Simulation summary

When Ba5In4Te4S7 [Imm2] is calculated with r2SCAN+rVV10, the D_calc is 4.94 g/cm³, the E_hull (compound itself excluded from the hull) is 0 meV atom⁻¹ and the E_coh is 4.23 eV/atom.

When Cu2CsI3 [Cmcm] is calculated with PBE, the volume per atom is 37.5 Å³ per atom. Measurements on Cu2CsI3 (Cmcm) find a volume of 35.30 Å³/atom (diffraction).